First-principles data

* orthorhombic Pt-Rh-Ni-Al compound PtRh2Ni3Al6 (space group Pmm2, orthorhombic), +4.5% biaxial strain in (100), no Poisson relaxation: PBE calculated band gap 0.0 eV
* rhombohedral Cd-Ga-Bi compound Cd6GaBi (space group R-3m, rhombohedral): r2SCAN density of states within about 0.2 eV of the Fermi level 0.361 states/eV per atom
* trigonal VHf2CN2 (space group P-3m1, trigonal): PBE (remark: doubtful) formation energy -1.2 eV per atom
* willemite-II Si3N4 (space group I-43d), +3% biaxial strain in the (111) plane: BLYP volume 11 Å³ per atom [experiment: unstrained Si3N4 (P63/m): volume = 10.39 Å³/atom (200 K, diffraction)]
* monoclinic Na5Cl3I2 (space group C2/m, monoclinic), +1% equibiaxial strain in (001): PBE mean electron effective mass 0.35 electron masses
* monoclinic HfZrO4 (HZO) (space group P2_1, monoclinic), -3.6% biaxial strain in (001), no Poisson relaxation: PBEsol calculated smallest direct gap 3.902 eV
* monoclinic Ba2LaNbO6 (barium lanthanum niobium oxide) (space group C2/m, monoclinic): PBE elastic Debye temperature 349.4 K
* rock-salt PbTe (space group Fm-3m): r2SCAN calculated smallest direct gap 1.110 eV [experiment: smallest direct gap = 0.32 eV (rocksalt, 300 K, direct)]
* O3-sodium cobalt oxide: MACE-MPA-0 (machine-learned potential) bulk modulus 86 GPa
* 1T-tin diselenide: rev-vdW-DF2 lattice constant a 3.865 Å, lattice constant c 6.094 Å, density 5.826 g/cm³, mean distance to the nearest neighbour 2.746 Å [experiment: a = 3.811, c = 6.141 Å (diffraction), density = 6.01 g/cm³ (trigonal)]
* monoclinic AlGa5N5As (space group Cm, monoclinic): PBE volume 13 Å³ per atom
* trigonal Ni-Pd compound Ni5Pd (space group P-3m1, trigonal): MACE-MPA-0 (machine-learned potential) volume 12 Å³ per atom
* Sr3MgNb2O9 (space group P-3m1), -0.5% uniaxial strain along [11-20]: RPBE (remark: doubtful) hole mass (harmonic mean over directions) 1.293 m_e
* cubic magnesium hexafluorozirconate, P = 10 GPa: PBE volume 15 Å³ per atom
* Ca2ZnO2Cl2 (space group I4/mmm): PBEsol calculated smallest direct gap 3.081 eV
* tetragonal Ti-Rh-Ni compound Ti4Rh5Ni (space group P4/mmm, tetragonal): r2SCAN (remark: doubtful) largest spin moment on one atom 0.549 μB